Computed values

Ga₂Al₂SiO₈ (C2/m, no. 12), +1.6% isotropic strain within the (001) plane | PBE | computed bandgap energy: 2.94 eV
α-sodium disulfide (P-62m, no. 189), uniaxial strain ∥ [1-100]: -3%, transverse dimensions constant | PBE | nearest-neighbor distance averaged over all atoms: 2.507 Å | distance from sodium to the closest atom in its first coordination shell: 2.819 Å | distance from sodium to the furthest atom in its first coordination sphere: 2.939 Å
AgBiO2 (Pmc21), +1% biaxial strain in the (001) plane | HSE06@PBE (remark: doubtful: the k-points may have missed a band edge, or a crossing of bands) | computed bandgap energy: 1.74 eV
HfW (Pm-3m, no. 221) | PBE (remark: doubtful: it includes the strain energy of another functional's geometry) | total-energy difference E − E_P4/mmm: -148.3 meV/atom
Lu₂GaAlO₆ (Cm, no. 8) | r2SCAN+rVV10 (remark: doubtful: it includes the strain energy of another functional's geometry) | formation energy from the elements: -3.20 eV/atom
LiBiO3 (R-3c) | PBE | lowest q = 0 optical phonon frequency ν_opt (minus sign if imaginary): -153.9 1/cm
magnesium iodide, 2D form | WC | computed bandgap energy: 3.65 eV
NiAgCu₂ (P2₁/m, no. 11), -1% isotropic strain within the (010) plane | LDA+SOC | D(E) averaged from about 0.2 eV below to about 0.2 eV above EF: 0.499 states/eV per atom
Ti₂WC₃ (I4/mmm, no. 139) | PBE | formation energy from the elements: -0.62 eV/atom
α-tantalum | LAK | cell volume per atom: 19.0 Å³ per atom [experiment: volume = 18.01 Å³/atom (diffraction)]
Mg2ZnCl6 (C2/m), +1% biaxial strain in the (001) plane | PBE+D3(BJ) | lowest q = 0 optical phonon frequency ν_opt (minus sign if imaginary): 84.20 1/cm | relative permittivity εr (electronic contribution, averaged over directions): 3.083 | polarization-averaged long-wavelength refractive index: 1.756
CuZnGe₂O₆ (R3, no. 146) | MACE-MPA-0 (machine-learned potential) | formation energy from the elements: -1.41 eV/atom
Ba2ZrTiO6 (P4/mmm), -2% uniaxial strain along [110] | rigid-ion Morse (force field) | strain energy per atom: 4.409 meV/atom | uniaxial normal stress (compression negative): -5.138 GPa
ordered Nb₀.₅Ta₀.₅C (P4/mmm, no. 123) | LDA (remark: doubtful: it includes the strain energy of another functional's geometry) | formation energy from the elements: -0.66 eV/atom
Fe₂Co₂MnNi (P4/mmm, no. 123), lattice parameters set to Fe₂Co₂PtNi values | AM05 | D(E) averaged from about 0.2 eV below to about 0.2 eV above EF: 0.944 states/eV per atom | spin polarization near EF: -60.68 % | maximum atom-resolved spin moment: 3.243 Bohr magnetons
InAl2Sb3 (P3m1) | BLYP+D3 | elastic Debye temperature θD: 254.1 K